Pd<sub>3</sub>HgC (space group Pm-3m, No. 221) was studied in GGA-PBE, where its atomic volume equals 14.8 Å^3/atom.

SiO<sub>2</sub> (space group P4<sub>1</sub>2<sub>1</sub>2, No. 92) (P = 4 GPa) was studied in PET-OMat-S (machine-learned potential), where its atomic volume equals 12.6 Å^3/atom. Experimentally, SiO2 (P41212) at ambient pressure has a volume of 14.11 Å³/atom (10 K, diffraction).

MgAl<sub>2</sub>ZrO<sub>6</sub> (space group P4/mmm, No. 123) was studied in SCAN, where its atomic volume equals 9.4 Å^3/atom.

trirutile MgTa<sub>2</sub>O<sub>6</sub> (P = 12 GPa) was studied in GGA-PBEsol, where its atomic volume equals 10.8 Å^3/atom. Experiment gives MgTa2O6 (P42/mnm) at ambient pressure a volume of 11.38 Å³/atom (diffraction).

Within GGA-PBE, NbZrC<sub>2</sub> (space group R-3m, No. 166) is found to have an atomic volume of 12.1 Å^3/atom.

cubic WO<sub>3</sub> was studied in DFT-LDA, where its atomic volume equals 13.4 Å^3/atom. When WO3 (P21/c) is measured, the volume is 13.22 Å³/atom (diffraction).

PbFCl-type ZrOS (uniaxial strain ∥ [110]: +3%) was studied in GGA-PBEsol, where its atomic volume equals 13.6 Å^3/atom. As measured, unstrained ZrOS (P213) has a volume of 15.40 Å³/atom (diffraction).

ordered PbS<sub>0.75</sub>Se<sub>0.25</sub> (space group Cmmm, No. 65) (ε<sub>biax</sub> = +3% in the (001) plane) was studied in DFT-LDA, where its atomic volume equals 26.0 Å^3/atom.

Within DFT-LDA, Ti2NiAl5 (space group P2) (at 16 GPa) is found to have an atomic volume of 13.1 Å^3/atom.

YTaCu2Si4 (space group P4mm) (+1.6% biaxial strain in the (110) plane) was studied in GGA-PBEsol, where its atomic volume equals 15.9 Å^3/atom.

Within r²SCAN+D3(BJ), PHF<sub>2</sub> (space group P2<sub>1</sub>2<sub>1</sub>2<sub>1</sub>, No. 19) (ε<sub>biax</sub> = -2% in the (001) plane) is found to have an atomic volume of 11.8 Å^3/atom.

Sn<sub>3</sub>ZrSe<sub>6</sub>Te<sub>2</sub> (space group Pm, No. 6) was studied in r²SCAN+rVV10, where its atomic volume equals 28.1 Å^3/atom.

HfS2 (space group P42/nmc) was studied in GGA-PBE, where its atomic volume equals 20.4 Å^3/atom.

Within GGA-PBE, TiSi<sub>2</sub>O<sub>6</sub> (space group C222, No. 21) (ε<sub>biax</sub> = -1% in the (001) plane) is found to have an atomic volume of 15.9 Å^3/atom.

Within GGA-PBEsol, Fe<sub>5</sub>CoPtNi (space group P4/mmm, No. 123) is found to have an atomic volume of 11.7 Å^3/atom.

Within PBE+D3(BJ), HfSn<sub>4</sub>S<sub>8</sub>Se<sub>2</sub> (space group P3m1, No. 156) is found to have an atomic volume of 23.0 Å^3/atom.